Calculations on Cs2HgPbSe4 (I-4) with GGA-PBEsol yield a formation energy of -0.62 eV per atom. With GGA-PBEsol, we obtain for K2AuH5 (I4mm) a hole mass (harmonic mean over directions) of 1.986 m_e, a shear modulus (Hill average) of 8.07 GPa, a Young's modulus (Hill average) of 20.44 GPa, an elastic constant C11 of 23.97 GPa and an elastic constant C12 of 9.82 GPa. With vdW-DF2, we obtain for CoNiGeSi3 (R3m) (+1.6% uniaxial strain along [0001]) a volume of 14.9 Å³ per atom. Calculations on Li3N (trilithium nitride) (Pm-3m) (uniaxially strained by +2% along [001]) with GGA-PBEsol yield a volume of 14.5 Å³ per atom. When unstrained Li3N (P6/mmm) is measured, the volume is 11.36 Å³/atom (diffraction).